First-principles data

crystal	space group	functional	remark	result	expt.
ZnInGaTe<sub>4</sub>	I-4	HSE06	-	calculated smallest direct band-gap energy E<sub>g</sub>,dir 1.83 eV	-
Sr<sub>3</sub>Zr<sub>2</sub>O<sub>7</sub>	Ccce	r²SCAN	-	density 5.22 g/cc; energy above the lowest-energy combination of other phases 16 meV/atom; crystal binding energy relative to isolated atoms 6.53 eV/atom	-
SmBi<sub>2</sub>O<sub>4</sub>Br	P4/mmm	HSE06	4f levels left out	calculated smallest direct band-gap energy E<sub>g</sub>,dir 2.82 eV; calculated band gap with SOC 2.02 eV	-
Y<sub>5</sub>Pd<sub>2</sub>	C2/c	r²SCAN	-	volume per atom 27.5 Å³/atom	-
In<sub>7</sub>RhSe<sub>20</sub>	P1	r2SCAN+rVV10	-	volume per atom 27.8 Å³/atom	-
Cu2Ge3O8	C2/m	r2SCAN+U	-	density 5.87 g/cc; energy above the lowest-energy combination of other phases 61 meV/atom	-
Cu<sub>3</sub>SbS<sub>4</sub>	Pmn2<sub>1</sub>	r²SCAN	-	volume per atom 19.4 Å³/atom	Cu3SbS4 (I-42m): volume = 19.55 Å³/atom (diffraction)
Sc<sub>2</sub>TeI<sub>2</sub>	R-3m	r2SCAN+D4	-	exfoliation energy per unit area 11.28 meV/Å²	-